{"compound": "zinc-blende MgSe", "space_group": "F-43m", "method": "DFT (r2SCAN)", "mean lattice thermal conductivity at 300 K [W/(m K)]": 27.56, "mean lattice thermal conductivity at 300 K with a single isotope of each element [W/(m K)]": 30.61}
{"compound": "LiCa₂NTe", "space_group": "P4/mmm", "method": "DFT (r2SCAN)", "mean lattice thermal conductivity at 300 K [W/(m K)]": 4.706, "lattice thermal conductivity across the c axis at 300 K [W/(m K)]": 5.013, "lattice thermal conductivity along the c axis at 300 K [W/(m K)]": 4.090, "mean lattice thermal conductivity at 300 K with a single isotope of each element [W/(m K)]": 4.815}
{"compound": "Ca₂PF", "space_group": "Pmmn", "method": "PET-MAD-S 1.6 (machine-learned potential)", "mean lattice thermal conductivity at 300 K [W/(m K)]": 5.549, "mean lattice thermal conductivity at 300 K with a single isotope of each element [W/(m K)]": 5.598}
{"compound": "chalcopyrite magnesium silicon arsenide", "space_group": "I4̄2d", "system": "biaxially strained by -2% in the (110) plane", "method": "PET-OMat-S+D3(BJ) (machine-learned potential)", "mean lattice thermal conductivity at 300 K [W/(m K)]": 8.010, "lattice thermal conductivity across the c axis at 300 K [W/(m K)]": 8.090, "lattice thermal conductivity along the c axis at 300 K [W/(m K)]": 7.850, "mean lattice thermal conductivity at 300 K with a single isotope of each element [W/(m K)]": 8.083}
{"compound": "ordered Ga₀.₅Al₀.₅As₀.₅Sb₀.₅", "space_group": "P3m1", "system": "P = 6 GPa", "method": "PET-OMAD-S (machine-learned potential)", "mean lattice thermal conductivity at 300 K [W/(m K)]": 14.24, "lattice thermal conductivity across the c axis at 300 K [W/(m K)]": 15.09, "lattice thermal conductivity along the c axis at 300 K [W/(m K)]": 12.56, "mean lattice thermal conductivity at 300 K with a single isotope of each element [W/(m K)]": 14.37}
{"compound": "MgZn₂S₂Se", "space_group": "P3m1", "system": "biaxially strained by +0.5% in the (0001) plane", "method": "PET-OMat-S (machine-learned potential)", "mean lattice thermal conductivity at 300 K [W/(m K)]": 11.77, "lattice thermal conductivity across the c axis at 300 K [W/(m K)]": 13.05, "lattice thermal conductivity along the c axis at 300 K [W/(m K)]": 9.198, "mean lattice thermal conductivity at 300 K with a single isotope of each element [W/(m K)]": 12.29}
{"compound": "CdI2-type hafnium disulfide", "method": "rev-vdW-DF2", "mean lattice thermal conductivity at 300 K [W/(m K)]": 12.41, "lattice thermal conductivity across the c axis at 300 K [W/(m K)]": 17.00, "mean lattice thermal conductivity at 300 K with a single isotope of each element [W/(m K)]": 12.50}
{"compound": "ordered Ge₀.₅Si₀.₅O₂", "space_group": "Cmmm", "system": "biaxially strained by +2% in the (001) plane", "method": "PET-MAD-S 1.6 (machine-learned potential)", "mean lattice thermal conductivity at 300 K [W/(m K)]": 37.57, "mean lattice thermal conductivity at 300 K with a single isotope of each element [W/(m K)]": 38.80}
{"compound": "AgGaGeO₄", "space_group": "I4̄", "method": "DFT (r2SCAN)", "remark": "doubtful", "mean lattice thermal conductivity at 300 K [W/(m K)]": 2.417, "lattice thermal conductivity along the c axis at 300 K [W/(m K)]": 2.224, "mean lattice thermal conductivity at 300 K with a single isotope of each element [W/(m K)]": 2.423}
{"compound": "ordered Cd₀.₅Hg₀.₅S", "space_group": "P4̄m2", "method": "DFT (r2SCAN)", "remark": "doubtful: two programs disagree under PBEsol", "mean lattice thermal conductivity at 300 K [W/(m K)]": 1.515, "lattice thermal conductivity across the c axis at 300 K [W/(m K)]": 1.719, "mean lattice thermal conductivity at 300 K with a single isotope of each element [W/(m K)]": 1.531}
{"compound": "AlBN₂", "space_group": "Pmc2₁", "system": "biaxially strained by -2.4% in the (100) plane", "method": "PET-OMat-S (machine-learned potential)", "mean lattice thermal conductivity at 300 K [W/(m K)]": 44.48, "mean lattice thermal conductivity at 300 K with a single isotope of each element [W/(m K)]": 45.10}
{"compound": "ordered Cd₀.₂₅Zn₀.₇₅O", "space_group": "P3m1", "method": "PET-MAD-S 1.6 (machine-learned potential)", "mean lattice thermal conductivity at 300 K [W/(m K)]": 14.25, "lattice thermal conductivity across the c axis at 300 K [W/(m K)]": 17.13, "lattice thermal conductivity along the c axis at 300 K [W/(m K)]": 8.486, "mean lattice thermal conductivity at 300 K with a single isotope of each element [W/(m K)]": 15.21}
{"compound": "Mg₃SSe₂", "space_group": "Immm", "method": "PET-OMat-S (machine-learned potential)", "mean lattice thermal conductivity at 300 K [W/(m K)]": 5.125, "mean lattice thermal conductivity at 300 K with a single isotope of each element [W/(m K)]": 5.199}
{"compound": "NaBaSb", "space_group": "P4/nmm", "method": "DFT (r2SCAN)", "mean lattice thermal conductivity at 300 K [W/(m K)]": 2.445, "lattice thermal conductivity across the c axis at 300 K [W/(m K)]": 2.725, "lattice thermal conductivity along the c axis at 300 K [W/(m K)]": 1.885, "mean lattice thermal conductivity at 300 K with a single isotope of each element [W/(m K)]": 2.457}
{"compound": "Zn₅CdSe₆", "space_group": "P31m", "method": "PET-OMat-S (machine-learned potential)", "mean lattice thermal conductivity at 300 K [W/(m K)]": 7.186, "lattice thermal conductivity across the c axis at 300 K [W/(m K)]": 6.969, "lattice thermal conductivity along the c axis at 300 K [W/(m K)]": 7.619, "mean lattice thermal conductivity at 300 K with a single isotope of each element [W/(m K)]": 7.387, "experimental value": "Zn5CdSe6 (alloy, F-43m): thermal conductivity = 3.946 W/(m K) (295 K, photopyroelectric diffusivity and effusivity)"}
{"compound": "kesterite CZTS", "system": "-1.5% [001] uniaxial strain", "method": "DFT (PBEsol)", "remark": "doubtful: differences from other cells or methods may come from unequal k-meshes, smearings or other settings", "mean lattice thermal conductivity at 300 K [W/(m K)]": 12.60, "lattice thermal conductivity across the c axis at 300 K [W/(m K)]": 12.78, "lattice thermal conductivity along the c axis at 300 K [W/(m K)]": 12.25, "mean lattice thermal conductivity at 300 K with a single isotope of each element [W/(m K)]": 12.86, "experimental value": "unstrained Cu2ZnSnS4 (I-4): thermal conductivity = 5.1 W/(m K) (single crystal, 295 K, 3-omega method)"}
{"compound": "TiPtSi", "space_group": "F4̄3m", "system": "biaxially strained by +1% in the (001) plane", "method": "PET-MAD-S 1.6 (machine-learned potential)", "mean lattice thermal conductivity at 300 K [W/(m K)]": 34.43, "lattice thermal conductivity across the c axis at 300 K [W/(m K)]": 34.71, "lattice thermal conductivity along the c axis at 300 K [W/(m K)]": 33.87, "mean lattice thermal conductivity at 300 K with a single isotope of each element [W/(m K)]": 35.68}
{"compound": "InAl2P3", "space_group": "P3m1", "system": "at 2 GPa", "method": "PET-OMAD-S (machine-learned potential)", "mean lattice thermal conductivity at 300 K [W/(m K)]": 28.65, "lattice thermal conductivity across the c axis at 300 K [W/(m K)]": 34.18, "lattice thermal conductivity along the c axis at 300 K [W/(m K)]": 17.59, "mean lattice thermal conductivity at 300 K with a single isotope of each element [W/(m K)]": 28.70}
{"compound": "GeSi₅", "space_group": "I4̄m2", "system": "P = 3 GPa", "method": "PET-OMat-S (machine-learned potential)", "mean lattice thermal conductivity at 300 K [W/(m K)]": 62.20, "lattice thermal conductivity across the c axis at 300 K [W/(m K)]": 69.44, "lattice thermal conductivity along the c axis at 300 K [W/(m K)]": 47.71, "mean lattice thermal conductivity at 300 K with a single isotope of each element [W/(m K)]": 68.62}
{"compound": "HfZr₂S₆", "space_group": "P3̄1m", "method": "r²SCAN+D3(BJ)", "mean lattice thermal conductivity at 300 K [W/(m K)]": 8.721, "lattice thermal conductivity across the c axis at 300 K [W/(m K)]": 11.96, "lattice thermal conductivity along the c axis at 300 K [W/(m K)]": 2.245, "mean lattice thermal conductivity at 300 K with a single isotope of each element [W/(m K)]": 8.797}
{"compound": "ordered Mg₀.₅Zn₀.₅O", "space_group": "P4̄m2", "method": "PET-OMat-S (machine-learned potential)", "mean lattice thermal conductivity at 300 K [W/(m K)]": 29.75, "lattice thermal conductivity across the c axis at 300 K [W/(m K)]": 34.21, "lattice thermal conductivity along the c axis at 300 K [W/(m K)]": 20.81, "mean lattice thermal conductivity at 300 K with a single isotope of each element [W/(m K)]": 31.76}
{"compound": "wurtzite magnesium oxide", "method": "DFT (r2SCAN)", "mean lattice thermal conductivity at 300 K [W/(m K)]": 111.5, "lattice thermal conductivity across the c axis at 300 K [W/(m K)]": 103.0, "lattice thermal conductivity along the c axis at 300 K [W/(m K)]": 128.3, "mean lattice thermal conductivity at 300 K with a single isotope of each element [W/(m K)]": 124.1, "experimental value": "MgO (Fm-3m): thermal conductivity = 60 W/(m K) (295 K), thermal conductivity = 36 W/(m K) (filler material)"}
{"compound": "GaAl₂N₃", "space_group": "P3̄m1", "system": "under +3.6% shear between [0001] and [11̄00]", "method": "PET-OMAD-S (machine-learned potential)", "mean lattice thermal conductivity at 300 K [W/(m K)]": 16.02, "lattice thermal conductivity across the c axis at 300 K [W/(m K)]": 16.72, "lattice thermal conductivity along the c axis at 300 K [W/(m K)]": 14.61, "mean lattice thermal conductivity at 300 K with a single isotope of each element [W/(m K)]": 16.12}
{"compound": "ordered ZnSn₀.₅Ge₀.₅N₂", "space_group": "I4̄", "system": "-1% [001] uniaxial strain", "method": "PET-OMat-S+D3(BJ) (machine-learned potential)", "mean lattice thermal conductivity at 300 K [W/(m K)]": 41.59, "lattice thermal conductivity across the c axis at 300 K [W/(m K)]": 41.45, "lattice thermal conductivity along the c axis at 300 K [W/(m K)]": 41.88, "mean lattice thermal conductivity at 300 K with a single isotope of each element [W/(m K)]": 45.21}
{"compound": "ordered Al₀.₅In₀.₅AgO₂", "space_group": "P3̄m1", "method": "DFT (PBEsol)", "remark": "doubtful", "mean lattice thermal conductivity at 300 K [W/(m K)]": 15.19, "lattice thermal conductivity across the c axis at 300 K [W/(m K)]": 13.92, "mean lattice thermal conductivity at 300 K with a single isotope of each element [W/(m K)]": 15.28}
{"compound": "Zn₃SeTe₂", "space_group": "P4̄m2", "method": "PET-MAD-S 1.6 (machine-learned potential)", "mean lattice thermal conductivity at 300 K [W/(m K)]": 14.42, "lattice thermal conductivity across the c axis at 300 K [W/(m K)]": 15.54, "lattice thermal conductivity along the c axis at 300 K [W/(m K)]": 12.18, "mean lattice thermal conductivity at 300 K with a single isotope of each element [W/(m K)]": 14.97}
{"compound": "ordered Hf₀.₂₅Zr₀.₇₅O₂", "space_group": "I4̄2m", "method": "DFT (PBEsol)", "mean lattice thermal conductivity at 300 K [W/(m K)]": 3.930, "lattice thermal conductivity across the c axis at 300 K [W/(m K)]": 4.229, "lattice thermal conductivity along the c axis at 300 K [W/(m K)]": 3.331, "mean lattice thermal conductivity at 300 K with a single isotope of each element [W/(m K)]": 3.937}
{"compound": "Ga₃B₂As₅", "space_group": "R3m", "method": "PET-OMat-S (machine-learned potential)", "mean lattice thermal conductivity at 300 K [W/(m K)]": 17.09, "lattice thermal conductivity across the c axis at 300 K [W/(m K)]": 19.23, "mean lattice thermal conductivity at 300 K with a single isotope of each element [W/(m K)]": 17.45}
{"compound": "Sr₂BN₂Br", "space_group": "R3̄m", "method": "DFT (r2SCAN)", "remark": "doubtful: two programs disagree under PBEsol", "mean lattice thermal conductivity at 300 K [W/(m K)]": 5.264, "lattice thermal conductivity across the c axis at 300 K [W/(m K)]": 6.341, "mean lattice thermal conductivity at 300 K with a single isotope of each element [W/(m K)]": 5.329}
{"compound": "zinc-blende CdS", "space_group": "F-43m", "system": "+3% shear strain between [110] and [001]", "method": "PET-OMat-S (machine-learned potential)", "mean lattice thermal conductivity at 300 K [W/(m K)]": 16.61, "mean lattice thermal conductivity at 300 K with a single isotope of each element [W/(m K)]": 17.42, "experimental value": "unstrained CdS (phase not stated): thermal conductivity = 0.16 W/(cm K), or 16 W/(m K) (300 K, lattice part)"}
{"compound": "MgPb2Se3", "space_group": "P-3m1", "method": "PET-OMat-S (machine-learned potential)", "mean lattice thermal conductivity at 300 K [W/(m K)]": 0.841, "lattice thermal conductivity across the c axis at 300 K [W/(m K)]": 0.834, "lattice thermal conductivity along the c axis at 300 K [W/(m K)]": 0.853, "mean lattice thermal conductivity at 300 K with a single isotope of each element [W/(m K)]": 0.842}
{"compound": "ilmenite zinc metastannate", "method": "PET-OMat-S (machine-learned potential)", "mean lattice thermal conductivity at 300 K [W/(m K)]": 5.051, "lattice thermal conductivity across the c axis at 300 K [W/(m K)]": 5.529, "lattice thermal conductivity along the c axis at 300 K [W/(m K)]": 4.095, "mean lattice thermal conductivity at 300 K with a single isotope of each element [W/(m K)]": 5.104}